Simulation summary

PdTa2O6 (Immm) was studied in HSE06, where its computed energy gap equals 2.1 eV. Within HSE06, tetragonal lithium zinc gallium oxide (LiZn2GaO4) (I-42m, No. 121) is found to have a computed energy gap of 3.6 eV. Within HSE06, Ba2AuO3 (C2/m) is found to have a computed energy gap of 2.5 eV. orthorhombic In1 Lu1 O7 Sb1 Y1 (Imma, No. 74) was studied in HSE06, where its computed energy gap equals 3.9 eV. Within r2SCAN, cubic As1 Rh4 Sc3 Te3 Zr1 (P-43m, No. 215) is found to have a computed energy gap of 0.9 eV. tetragonal nickel sulfide (NiS) (P42/mmc, No. 131) (treated as non-magnetic) was studied in r2SCAN, where its computed energy gap equals 0.0 eV. When NiS (hexagonal NiAs-type, low-temperature phase, P63/mmc) is measured, the band gap is 0.15 eV (single crystal, optical reflectivity). Within DD-r²SCANH with spin-orbit coupling, rock-salt MgSe (Fm-3m) is found to have a computed energy gap of 3.2 eV. As measured, MgSe (zincblende, F-43m) has a band gap of 4.0 eV. Within HSE06, orthorhombic barium gold tin telluride (BaAu2SnTe4) (I222, No. 23) is found to have a computed energy gap of 0.7 eV.